Mg3Ti2O7 (space group P-1) by r²SCAN → shear modulus G 59 GPa, elastic modulus 148 GPa
Cu6PtO8 (space group Immm), (010) surface, slab: large by r²SCAN → energy of adsorption of H2O (r²SCAN meta-GGA) -0.75 eV, energy of adsorption of NH3 (r²SCAN meta-GGA) -1.12 eV, r2SCAN adsorption energy difference (H2O minus NH3) 0.37 eV
NiAs-type MgTe (space group P6_3/mmc) by r2SCAN+rVV10 → shallow-donor binding energy in the hydrogenic effective-mass approximation 15.0 meV, a_B* of a hydrogen-like donor 27.3 angstrom, static permittivity ε_s in the screened Coulomb potential of a point charge 17.5
Cd14SnSe16 (space group Cm) by r2SCAN+rVV10 → bulk modulus B_0 43 GPa
ScZrRuCu (space group P4/nmm), compare: mixture by GGA-PBEsol → GGA-PBEsol atomic volume 16.64 Å³/atom, PBEsol formation energy -0.403 eV per atom
AgIn2GaTe3Se2 (space group P1) by r2SCAN+rVV10 → cell volume per atom 30 Å³/atom
β-Ga2Se3 by r²SCAN → total magnetic moment per atom 0.0 Bohr magnetons per atom
KSr2Ni5Ge5 (space group P4/mmm) by r2SCAN+rVV10 → E_form -0.4 eV per atom
TlCuZn14S16 (space group P3m1) by r2SCANh → total magnetic moment per atom 0.0 Bohr magnetons per atom
TaMo7Ge8Si8 (space group P4mm), H_{i} center by r²SCAN → H–host binding energy for a single guest atom -0.56 eV, relaxation volume of one H interstitial 2.7 Å³, change in the cell's net magnetic moment due to a single hydrogen interstitial 0.00 Bohr magnetons
Pd7Se6 (space group P4/mmm) by r²SCAN → cell volume per atom 19 Å³/atom
Fe2Sn (space group R-3m) by r²SCAN → cell volume per atom 16 Å³/atom; vs measured: Fe2Sn (P63/mmc): volume 13.45 Å³/atom (diffraction)
VCr2 (space group I4/mmm) by r²SCAN → mass per unit volume 6.73 g/cc, E_hull (compound itself excluded from the hull) 32 meV atom⁻¹, E_coh per atom 3.83 eV per atom, D(E_F) 0.65 per eV per atom
CsHf2B6 (space group Pbcm) by r²SCAN → total magnetic moment per atom 0.0 Bohr magnetons per atom
α-Bi2O2(SeO3), Pb_{Bi} center by the study of a defect (r2SCAN+rVV10, against HSE06's band edges) → dopant formation energy at mid-gap 0.13 eV
PbTaO2N (space group P3_1) by DD-r2SCANH with spin-orbit coupling → computed band gap 3.1 eV
GeSi4As (space group R-3m) by r2SCAN+D4 → exfoliation energy per unit area 16.0 meV/Å², non-dispersion part of the exfoliation energy 4 meV/Å²
Na2PtCuAl4Ge2 (space group P4mm) by r²SCAN → total magnetic moment per atom 0.0 Bohr magnetons per atom
Ag24TaO4(PO4)7 (space group I23), (211) surface by r²SCAN → surface formation energy 0.5 J/m2
Mg3Be8Al6GeSiN16 (space group P3m1) by r²SCAN → shear modulus G 138 GPa, elastic modulus 334 GPa
KTlLa2Se4 (space group P2/m) by r2SCAN+rVV10 → total magnetic moment per atom 0.0 Bohr magnetons per atom
ZnReSiO2N2 (space group Cm) by GGA-PBEsol → computed direct gap E_g^dir 1.87 eV
WN2 (space group P6_422), H_{i} center by r²SCAN → relaxation volume of one H interstitial -9.6 Å³, change in the cell's net magnetic moment due to a single hydrogen interstitial 0.00 Bohr magnetons
CsLa3Hf4Sb2Te2O24 (space group P-3) by HSE → computed direct gap E_g^dir 4.95 eV
Al8C3N4 (space group Cm) by r²SCAN → bulk modulus B_0 186 GPa
Mn8CoNiPt6 (space group P4_2/mcm) by r²SCAN → E_form -0.6 eV per atom
HgW7Si14N28 (space group P-6) by r²SCAN → total magnetic moment per atom 0.0 Bohr magnetons per atom
chalcopyrite CuAlS2 (space group I-42d), (211) surface by r²SCAN → surface formation energy 0.8 J/m2
In16OsMo7O48 (space group Cmmm) by r2SCANh → maximum atomic magnetic moment μ_max 0.91 Bohr magnetons, saturation magnetization 0.03 T
YAgO2 (space group R-3m) by r²SCAN → mass per unit volume 5.76 g/cc, E_hull (compound itself excluded from the hull) -6 meV atom⁻¹, E_coh per atom 5.65 eV per atom
ZnSn3O7 (space group P-1) by r²SCAN → shear modulus G 74 GPa, elastic modulus 194 GPa
Hf2GeN (space group P6_3/mmc), (20-21) surface by r²SCAN → surface formation energy 1.6 J/m2